Simulation summary

When Ta2S5 (Cmmm) is calculated with DFT-PBEsol (remark: without LO-TO splitting), the highest zone-center phonon frequency is 418 cm-1.
When CuPt-ordered In2PAs (R3m) (uniaxial strain ε = -0.5% along [0001]) is calculated with DFT (LDA), the volume is 26.2 Å³/atom.
When TiAg (Pm-3m) (on the lattice of MgAg) is calculated with LDA (VWN), the density of states within about 0.2 eV of the Fermi level is 1.225 states/eV per atom, the mean Fermi velocity is 2.495 10⁵ m/s, the spin polarisation near the Fermi level is 0.68 % and the largest spin moment on one atom is 0.682 μB.
When TiZrN2 (R-3m) (keeping the ZrMoN2 lattice) is calculated with DFT (r2SCAN), the density of states within about 0.2 eV of the Fermi level is 0.401 states/eV per atom and the mean Fermi velocity is 6.471 10⁵ m/s.
When fcc copper is calculated with DFT (r2SCAN), the elastic constant C44 is 91.80 GPa, the Poisson's ratio (Hill average) is 0.342, the longitudinal speed of sound in a polycrystal is 5.105 km/s, the transverse speed of sound in a polycrystal is 2.499 km/s and the elastic Debye temperature is 371.0 K. Experiment gives it a C44 of 75.4 GPa (single crystal, 298 K, adiabatic), a Poisson's ratio of 0.34 (fcc, 293 K), a longitudinal speed of sound of 4.76 km/s (polycrystal, 295 K), a transverse speed of sound of 2.294 km/s (fcc, resonant ultrasound spectroscopy) and a Debye temperature of 343 K (compiled low-temperature limit).
We ran TPSS on SnSiO4 (Pc) (-1% biaxial strain in the (001) plane) (remark: doubtful) and found that its hole mass (harmonic mean over directions) is 4.654 m_e.
We ran TPSS on TaCrN2 (P4/mmm) (↑↓↑↓ spin stacking of (001) planes) and found that its net magnetic moment is 0.00 μB/atom.
When AlGa3P3Sb (Pmm2) is calculated with PBE+D2, the theoretical band gap is 0.80 eV.
When a sheet of HgZnBr4 is calculated with DFT-PBEsol, the electron affinity is 4.76 eV.
When ScLaBiAlO6 (R3) is calculated with DFT (LDA), the formation energy is -3.22 eV/atom.
When ReSeTe (P-6m2) is calculated with optB88-vdW (remark: without LO-TO splitting), the highest zone-center phonon frequency is 241 cm-1.
When WSSe (P-6m2) is calculated with GFN1-xTB (tight binding) (remark: without LO-TO splitting), the highest zone-center phonon frequency is 444 cm-1. When WSSe (P3m1) is measured, the highest zone-centre phonon is 422 cm⁻¹ (film, 1 layer, 10 K, Raman).